Simulation summary

- Br2 Lu1 O2 Sc1 in P4mm: PBE+D3(BJ) calculated E_g^dir 3.821 eV
- Mn1 P2 S5 Se1 Sn1, nanosheet: DFT (LDA) (remark: doubtful) effective mass of electrons 2.25 m_e
- CdI2-type hafnium(IV) selenide, nanosheet, 1 layer thick: r2SCAN+rVV10 E_vac − E_CBM 4.98 eV
- GeS2 in P42/nmc, sheet, 2 layers: HSE06@PBE calculated energy band gap 2.34 eV; vs experimental value: bulk GeS2 (amorphous): optical gap 3.15 eV
- chalcopyrite copper indium selenide in I4̄2d, (110) face, 8.2 Å thin film: DFT-PBE calculated energy band gap 0.82 eV; vs experimental value: bulk CuInSe2 (chalcopyrite, I-42d): band gap 1.0 eV (direct)
- Fe2 Mn1 in P3̄m1: DFT-PBEsol formation energy per atom 0.07 eV per atom
- CuO in P42/mmc: DFT-PBE DOS near E_F (about ±0.4 eV) 0.585 states/eV per atom
- bismuth oxytelluride (Bi₂O₂Te) in I4/mmm, (101) face, 3.8 Å thin film: DFT-PBEsol average nearest-neighbor distance ⟨d_NN⟩ 2.305 Å, z_max − z_min of the slab's atomic positions 1.928 Å, shortest interatomic distance d_min 2.107 Å
- FeCoNiAl in P4mm: DFT-PBE magnetic moment 1.11 μB per atom
- LaNiSi in I41md, (110) surface, 7.3 Å film: DFT-PBE DOS near E_F (about ±0.2 eV) 0.679 states/eV per atom
- C40 tantalum digermanide, (0001) face, 9.0 Å thin film: DFT-PBE E_vac − E_F 4.37 eV
- Pt1 Se4 Sn1 in C2/c, nanosheet, 1 layer thick: DFT-PBE calculated energy band gap 1.42 eV
- ditantalum pentoxide (Ta₂O₅) in Pmmn, (010) face, 19.5 Å thin film: LAK IP 5.89 eV
- B2 La3 N3 Ni2 in I4/mmm: PET-OMat-S (machine-learned potential) volume 14.2 Å³/atom; vs experimental value: volume 14.38 Å³/atom (diffraction)
- TiNbAlC in P-6m2, neutral Ti vacancy, 32-atom cell: DFT (r2SCAN) DOS near E_F (about ±0.4 eV) 0.335 states/eV per atom
- C2 Si1 Zr1 in R3m, substitutional Hf impurity at the Zr site, 1 out of 7: DFT-PBEsol lattice parameter a 3.286 Å, length of lattice vector c 16.86 Å, average bond length at the dopant site (4 nearest neighbors) 2.126 Å, lattice volume change on a per-atom basis -0.216 %
- Pb2WO5 in C2/m: DFT-PBE calculated width of the largest electronic gap close to E_F 2.830 eV, calculated ε(lowest unoccupied) − ε(highest occupied) 2.830 eV; vs experimental value: optical gap 3.9 eV (at an unstated temperature, by ultraviolet and visible reflectance, on a powder)
- Li1 Mn1 Pd2 in Fm3̄m, (110) face, 8.5 Å thin film: DFT (r2SCAN) E_vac − E_F 4.04 eV
- 1T-vanadium(IV) telluride: DFT-PBE calculated energy band gap 0.00 eV
- Mg1 O6 Zn5 in P31m, neutral antisite Mg on the Zn sublattice (site 2 of 2), 36 atoms/cell: DFT-PBE calculated width of the largest electronic gap close to E_F 1.223 eV, calculated ε(lowest unoccupied) − ε(highest occupied) 1.223 eV
- NiAl, (110) film, about 14 Å thick, with Pt for the outermost Al: DFT-PBEsol average nearest-neighbor distance ⟨d_NN⟩ 2.433 Å, separation of the outermost nuclei along the surface normal 12.29 Å, substituent–host nearest-neighbor distance in the film 2.481 Å
- MgCdTe2 in P3m1, (11-20) surface, 4.6 Å film: PET-OMat-S (machine-learned potential) E_surf 0.20 J m⁻²
- Cd1 Mg1 Se2 in P3m1, (112̄0) face, 8.5 Å thin film: HSE06@PBE calculated energy band gap 2.89 eV
- ZnSiSb2 in P3m1, Ga substituting for Si, 25% Ga: DFT-PBE lattice parameter a 4.296 Å, length of lattice vector c 7.175 Å, average bond length at the dopant site (4 nearest neighbors) 2.711 Å, lattice volume change on a per-atom basis 0.164 %